First-principles data

[r²SCAN+D3(BJ)] C5H7N11O6 (P-1), at 2 GPa: volume = 9 Å³ per atom [experimental value: C5H7N11O6 (P-1) at ambient pressure: volume 9.97 Å³/atom (150 K, diffraction)]
[LDA+SOC] TiPt6Sn (P4/mmm): near-Fermi-level density of states (DOS, window half-width ≈ 0.2 eV) = 0.317 states/eV per atom
[HSE03] Li5HCl4 (I4/mmm): calculated minimum direct energy gap = 5.644 eV
[r2SCAN] trigonal barium titanium ruthenium oxide BaTiRuO6 (P312, trigonal): near-Fermi-level density of states (DOS, window half-width ≈ 0.4 eV) = 0.292 states/eV per atom, spin polarisation in the vicinity of the Fermi level = 99.09 %, largest single-site spin moment (m_max) = 1.453 μ_B
[BEEF-vdW] SbAsTe3 (C2/m): calculated minimum direct energy gap = 0.191 eV
[HLE16] monoclinic magnesium zinc oxide Mg2ZnO3 (P21/m, monoclinic): hole effective mass (harmonic mean over directions) = 1.529 m0
[HSE12s] monoclinic vanadium nickel sulfide VNi2S6 (C2/m, monoclinic): net magnetic moment μ = 0.1 μ_B/atom
[r2SCAN] Hf3Ru4Zn (R-3m), +3% biaxial strain in the (0001) plane: lattice parameter a = 4.638 Å, unit cell dimension c = 21.30 Å, D_calc = 12.62 g/cm3, avg. NN distance rNN = 2.623 Å, shortest Ru nearest-neighbour distance = 2.604 Å, longest center-to-vertex distance in the Ru coordination polyhedron = 3.222 Å
[r2SCAN] trigonal ordered Cd0.125Zn0.875O (P3m1, trigonal): calculated minimum direct energy gap = 0.557 eV
[r2SCAN] rhombohedral Hg4ZnSeTe4 (R3m, rhombohedral), -1% uniaxial strain along [0001]: calculated energy gap = 0.0 eV
[r2SCAN] triclinic ZnGa2SSe3 (P1, triclinic): hole effective mass (harmonic mean over directions) = 0.385 m0
[BEEF-vdW] orthorhombic intermetallic LaOsAl4 (Pmma, orthorhombic), -1.2% biaxial strain in the (010) plane: volume = 19 Å³ per atom
[TASK] tetragonal ordered BeS0.5Se0.5 (I-42d, tetragonal), -1% biaxial strain in the (100) plane (remark: doubtful): CBM effective mass = 0.34 m0
[PET-OMat-S (machine-learned potential)] HfWB2 (Amm2): heat of formation = -0.6 eV/atom
[r2SCAN] Ba2LuWO6 (I4/mmm): volume = 15 Å³ per atom
[HSE06] rhombohedral ordered PbSe0.75Te0.25 (R3m, rhombohedral): calculated energy gap = 1.2 eV
[GW (G0W0 from r²SCAN)] monoclinic SnTeS4 (P2/m, monoclinic), +4.5% shear strain between [100] and [010]: calculated energy gap = 1.4 eV
[r²SCAN+D3(BJ)] triclinic C12H12N2Te2 (P-1, triclinic), at 1.5 GPa (remark: doubtful: the cell isn't fully relaxed): CBM effective mass = 0.98 m0
[PBEsol] hexagonal SrNiO3 (P63/mmc), -3% uniaxial strain along [1-100] (remark: doubtful): CBM effective mass = 1.19 m0
[optB86b-vdW] tetragonal Ti2Mn2VFeAl2 (P-4m2, tetragonal) (remark: doubtful): calculated energy gap = 0.0 eV
[r2SCAN] monoclinic aluminum titanium oxide Al2Ti2O7 (C2/c, monoclinic): lattice parameter a = 6.716 Å, b lattice parameter = 7.956 Å, unit cell dimension c = 10.26 Å, D_calc = 3.349 g/cm3, avg. NN distance rNN = 1.786 Å, angle between the a and c axes of the conventional cell = 108.8 degrees
[HSE06] trigonal Cs3H2F (P-3m1, trigonal): volume = 31 Å³ per atom
[r2SCAN] alpha-dimagnesium tricarbide, -2% biaxial strain in the (001) plane: CBM effective mass = 0.47 m0
[PBEsol] SnZn7S7Se (P3m1): lowest photon energy hν with α ≥ 10 μm⁻¹ = 2.299 eV, reflectance at 589 nm = 26.80 %, RI at 589 nm = 3.120, extinction coefficient k at 589 nm = 0.273, RI at 193 nm = 2.194, extinction coefficient k at 193 nm = 2.154
[PBEsol] Cd3Zn2Se2Te3 (R3m): volume = 29 Å³ per atom
[WC] tetragonal intermetallic TiPtNiZn (I-4m2, tetragonal): volume = 13 Å³ per atom
[SG4] orthorhombic Y3Sb2Se (Immm, orthorhombic): heat of formation = -1.4 eV/atom
[optPBE-vdW] hexagonal palladium indium bismuth antimonide Pd6In2BiSb (P-6m2, hexagonal): volume = 20 Å³ per atom
[r2SCAN] rhombohedral intermetallic La4Zn2Ga (R-3m, rhombohedral): volume = 29 Å³ per atom
[rMS-RPBEl] orthorhombic tungsten rhenium telluride WReTe4 (Cmm2, orthorhombic): near-Fermi-level density of states (DOS, window half-width ≈ 0.2 eV) = 0.358 states/eV per atom
[PBEsol] monoclinic La4SnPTe2 (P2/m, monoclinic): ΘD (elastic) = 237.8 K
[PBEsol] orthorhombic ordered In1.5Al0.5O3 (Cmc21, orthorhombic): CBM effective mass = 0.18 m0